Simulation summary

Crystal & Space group & Case & Theory & Remark & V/N [Å³/atom] & experiment \\
\hline
CuPdHfGe$_{2}$ & I$\bar{4}$m2, no. 119 & - & N12 & - & 16 & - \\
Au$_{2}$BaO$_{2}$ & I4$_{1}$/amd, no. 141 & - & LDA & - & 18 & - \\
GaAgMgSe$_{2}$S & P1, no. 1 & - & PET-OMat-S (machine-learned potential) & - & 25 & - \\
BeZn3TeS3 & R3m & - & HSE & - & 20 & - \\
SnGaPdLa & R3m, no. 160 & - & GGA-PBEsol & - & 23 & - \\
CoTi$_{2}$ & I4/mmm, no. 139 & - & PET-OMat-S (machine-learned potential) & - & 14 & CoTi2 (Fd-3m): volume = 12.70 Å³/atom (diffraction) \\
Sn$_{2}$Ti$_{2}$TeS$_{3}$Se$_{4}$ & P1, no. 1 & - & MACE-MPA-0 (machine-learned potential) & - & 31 & - \\
Ba$_{2}$Zn$_{2}$SiIn & P$\bar{6}$m2, no. 187 & - & HSE & - & 30 & - \\
Ti3InGa2 & P4/mmm & - & PET-OMAD-S (machine-learned potential) & - & 16 & - \\
LaTeCl & Pnma, no. 62 & - & PET-MAD-S 1.6+D3(BJ) (machine-learned potential) & - & 28 & - \\
La5YAu4Ag2 & I4mm & - & HSE & - & 27 & - \\
BaCN$_{2}$ & R$\bar{3}$m, no. 166 & - & PET-OMAD-S (machine-learned potential) & - & 20 & - \\
PbMg4SeTe4 & I4/mmm & at 4 GPa & PET-OMAD-S (machine-learned potential) & - & 24 & - \\
VNbO$_{5}$ & P4/nmm, no. 129 & - & PBEsol+U & - & 13 & - \\
PbSnSi & P$\bar{3}$m1, no. 164 & - & HSEsol+SOC & - & 30 & - \\
Al$_{6}$As$_{5}$Sb & P3m1, no. 156 & - & r²SCAN & doubtful: two programs disagree under PBEsol & 24 & - \\
AlAuS$_{2}$ & Pccm, no. 49 & - & LDA & - & 21 & - \\
TeS$_{2}$ & R$\bar{3}$m, no. 166 & - & r2SCAN+D3(BJ) & - & 25 & - \\
Hg4Se3Te & R-3m & - & r²SCAN & - & 25 & - \\
AlB4N5 & R3m & +1% biaxial strain in the (0001) plane & PET-OMat-S+D3(BJ) (machine-learned potential) & - & 7 & - \\
In$_{2}$Sc$_{4}$O & I4/mmm, no. 139 & - & r2SCAN+rVV10 & - & 20 & - \\
LiSr2BiO & P4/mmm & - & PBEsol+D3(BJ) & - & 22 & - \\
IrTl$_{4}$O$_{4}$ & C2/m, no. 12 & - & HSE & - & 23 & - \\
K$_{2}$TeO$_{4}$ & I4/mmm, no. 139 & - & r²SCAN & - & 15 & K2TeO4 (Pnma): volume = 18.52 Å³/atom (diffraction) \\
CsRbZn2P2 & P-3m1 & - & PET-OMat-S (machine-learned potential) & - & 28 & - \\
alpha-Pd$_{3}$Nb & - & -1% biaxial strain in the (110) plane & optB86b-vdW & - & 15 & unstrained Pd3Nb (I4/mmm): volume = 14.90 Å³/atom (diffraction) \\
RuLaSi$_{3}$ & I4mm, no. 107 & - & r²SCAN & - & 18 & - \\
ZrTi3N2 & Amm2 & - & HSE & - & 13 & - \\
Mg2SiTe4 & I-42m & - & r²SCAN & - & 35 & - \\
InAu$_{5}$Sb & P4/mmm, no. 123 & - & HSE & - & 20 & - \\
TiZrGeS$_{6}$ & P3m1, no. 156 & - & HSE06+D3(BJ) & - & 19 & - \\
SiTe & Cmc21 & - & rVV10 & - & 29 & - \\